Computed values

1. Eu3S4 (europium(II,III) sulfide) in I-43d, No. 220: DFT-PBEsol volume 21.2 Å³/atom; vs measured: volume = 20.52 Å³/atom (diffraction)